First-principles data

[r²SCAN+rVV10] Sc3RuSi3 [Pnma]: net spin moment = 0.0 Bohr magnetons per atom
[r²SCAN] ScTi₂N₂ [No. 164]: net spin moment = 0.0 Bohr magnetons per atom
[RPA, on RPBE's structures] BaPd3Ag2 [P6/mmm], (11-21) surface: E_ads(O) from the RPA = 0.37 eV
[r²SCAN] SmZnGe [No. 194]: bulk modulus B_0 = 84 GPa
[r²SCAN] Mg₂C₃ [No. 12], Znᵢ center: voltage on addition of one Zn atom = -2.46 V, ΔV on adding one Zn atom = 27.8 Å³, change in total magnetic moment of the cell on adding one Zn atom = 0.00 μB
[r²SCAN] CaPd₃As₂(100) slab [No. 12]: surface energy σ = 1.0 J/m²
[r²SCAN, of the electrons alone, at long wavelengths] pyrochlore Y₂Ge₂O₇ [No. 227]: refractive index = 2.020, refractive index anisotropy (Δn) = 0.000; vs measured: Y2Ge2O7 (P41212): refractive index = 1.84
[HSE06, as a correction to r²SCAN+rVV10] Sr₂CaTi₃O₉(110) slab [No. 123], atoms: as cut, against: GaAs: HSE06-calculated ionization energy (IE) = 8.92 eV, electron affinity (EA) from the HSE06 hybrid functional = 5.55 eV
[r²SCAN] Ca₅Sn₃O [No. 140] (remark: the magnetic order is undecided): net spin moment = 0.0 Bohr magnetons per atom
[the study of adsorption in HSE06+D4 (starting from r²SCAN's structures)] ordered Sn₀.₂₅Ge₀.₇₅O₂(011) slab [No. 71]: energy of adsorption of hydrogen from D4-corrected HSE06 = 0.076 eV
[r²SCAN] Sc3Ag4Al4 [Immm]: modulus of rigidity = 55 GPa, modulus of elasticity = 137 GPa
[r²SCAN] BiSbO₄ [No. 52]: ΔE_f = -1.5 eV per atom
[r²SCAN] Hf₃GeO₈ [No. 121]: modulus of rigidity = 54 GPa, modulus of elasticity = 149 GPa
[r²SCAN] Y₅GeTe₄(001) slab [No. 87] (remark: on (001), N next to Y, H to Ge and Y): DFT-r2SCAN reaction barrier for NH₃ dissociation from the adsorbed molecular precursor = 1.22 eV, activation barrier E_a for dissociative adsorption of NH₃(g) calculated with the r2SCAN functional = 0.19 eV, r2SCAN transition-state energy for NH₃ dissociation = 0.188 eV
[PBEsol] Sr₇Nb₆O₂₁ [No. 148]: cell volume per atom = 13 Å³/atom; vs measured: volume = 13.20 Å³/atom (diffraction)
[r²SCAN] UCo₅ [No. 166], nonmagnetic calculation: D_calc = 12.11 g cm⁻³, cohesive energy (E_coh) = 4.61 eV per atom, DOS at the Fermi level = 1.57 per eV per atom
[G0W0 with spin-orbit coupling] Bi4GeSe7 [P-3m1]: calculated band-gap energy = 0.3 eV
[r²SCAN+rVV10] La₃IrCl₃ [No. 214]: bulk modulus B_0 = 31 GPa
[HSE06] BaTeO₃ [No. 11]: calculated E_g (direct) = 3.90 eV, calculated band-gap energy (incl. SOC) = 3.89 eV; vs measured: smallest direct gap = 3.8 eV (powder, diffuse reflectance), optical gap = 3.8 eV (from a Tauc plot for direct transitions, at an unstated temperature, by diffuse reflectance, on a powder)
[r²SCAN] Mg₈AuBe₇Si₁₆P₃₂ [No. 82]: D_calc = 2.59 g cm⁻³, energy relative to competing phases = 60 meV per atom, cohesive energy (E_coh) = 3.96 eV per atom
[r²SCAN+rVV10] CaCu [No. 62]: calculated band-gap energy = 0.0 eV
[r²SCAN+rVV10] Hg8Cd15WSe16S8 [P1]: maximum magnetic moment on an individual atom = 1.36 μB, magnetisation μ_0M = 0.00 T, absolute spin polarisation at the Fermi level = 0.00 %, min(E_non-FM) − E_FM = -9 meV per magnetic atom
[HSE06] Y₃Sc₂Ga₃O₁₂ [No. 230]: calculated band-gap energy = 5.5 eV
[r²SCAN] Ti4N3 [C2/m], (001) surface: surface energy σ = 2.3 J/m²
[HSE06] Ba2MgH6 [P-3m1]: ΔE_f = -0.5 eV per atom
[r²SCAN] MoSi2-type FeAl₂: D_calc = 4.82 g cm⁻³, energy relative to competing phases = -22 meV per atom, cohesive energy (E_coh) = 4.22 eV per atom, DOS at the Fermi level = 0.01 per eV per atom
[r²SCAN] half-Heusler ZrNiSn: bulk modulus B_0 = 132 GPa
[r²SCAN+D4] ZnSb2Te4 [R-3m]: cell volume per atom = 30 Å³/atom
[r²SCAN] Ti4CuN2 [R-3m]: cell volume per atom = 12 Å³/atom
[r²SCAN] PrMg2Ni9 [R-3m], (10-11) surface: electron work function = 3.3 eV
[HSE06] AgP₁₅ [No. 2]: calculated E_g (direct) = 1.83 eV
[r²SCAN] Hf3PdC [Cmcm], (011) surface: surface energy σ = 2.0 J/m²